DFT results

Within r2SCAN meta-GGA, Ba4Ac2Al9 (R-3m) is found to have an atomic volume of 28.9 Å^3/atom.
SrPd (#221) was studied in r2SCAN+rVV10, where its atomic volume equals 24.9 Å^3/atom.
Within r2SCAN+rVV10, Sn2SiO4 (#46) is found to have an atomic volume of 17.2 Å^3/atom.
BaSr2Pt3 (#63) was studied in r2SCAN+rVV10, where its atomic volume equals 28.0 Å^3/atom.
La9InN6 (#65) was studied in DFT (PBE), where its atomic volume equals 22.5 Å^3/atom.
Within r2SCAN meta-GGA, Sm2O3 (#36) is found to have an atomic volume of 15.1 Å^3/atom. Measurements on Sm2O3 (C2/m) find a volume of 14.97 Å³/atom (diffraction).
L12-ordered CoPt3 was studied in r2SCAN meta-GGA, where its atomic volume equals 14.5 Å^3/atom. As measured, CoPt3 (Pm-3m) has a volume of 14.06 Å³/atom (diffraction).
YRh3C (Pm-3m) was studied in DFT (PBE), where its atomic volume equals 14.5 Å^3/atom.